crystal & symmetry & system & theory & remark & highest Γ-point phonon frequency [cm⁻¹] & measured \\
\hline
tin diselenide (SnSe$_{2}$) & - & sheet, +1.2% in-plane biaxial strain & revPBE & without LO-TO splitting & 240 & - \\
SnCdO$_{2}$ & No. 107 & - & PBE+D3(BJ) & without LO-TO splitting & 502 & - \\
beta-NiZn & Pm-3m & - & PET-OMat-S (machine-learned potential) & without LO-TO splitting & 238 & - \\
ZnSiN2 & R-3m & -1% biaxial strain in the (0001) plane & DFT (PBE) & without LO-TO splitting & 719 & - \\
WSSe & No. 164 & under uniaxial strain of -1.5% in the [11$\bar{2}$0] direction & PBE+D3(BJ) & without LO-TO splitting & 423 & WSSe (P3m1): highest zone-centre phonon = 422 cm⁻¹ (film, 1 layer, 10 K, Raman) \\
Ru$_{4}$GeSi$_{3}$ & No. 146 & (0001)-plane biaxial strain: -2% & PET-OMAD-S (machine-learned potential) & without LO-TO splitting & 445 & - \\
Ta2CuNiAl8 & P4/mmm & - & SevenNet-l3i5 (machine-learned potential) & without LO-TO splitting & 433 & - \\
B1 zirconium nitride & - & under uniaxial strain of +1.5% in the [001] direction & DFT (PBEsol) & without LO-TO splitting & 506 & - \\